DFT results

When CuCdGe$_2$As$_4$ in #82 (+2.4% biaxial strain in the (001) plane) is calculated with DFT-r2SCAN, the cell parameter a is 5.901 Å, the lattice constant c is 10.84 Å, the mass density is 5.463 g/cc, the average nearest-neighbor distance is 2.445 Å, the minimum first-shell distance around Ge is 2.454 Å and the maximum distance from Ge to its first-shell neighbors is 2.475 Å.

Experimentally, C4H12Br6O4Ta2 (P-1) has a = 6.51, b = 7.174, c = 9.206 Å (100 K, X-ray diffraction, on the paper's own axes). We ran r2SCAN+D3(BJ) on C$_4$H$_{12}$Br$_6$O$_4$Ta$_2$ in #2 (at 0.5 GPa) and found that its cell parameter a is 6.363 Å, its cell length b is 7.149 Å, its lattice constant c is 9.187 Å, its mass density is 4.061 g/cc, its average nearest-neighbor distance is 1.493 Å and its minimum first-shell distance around O is 1.405 Å.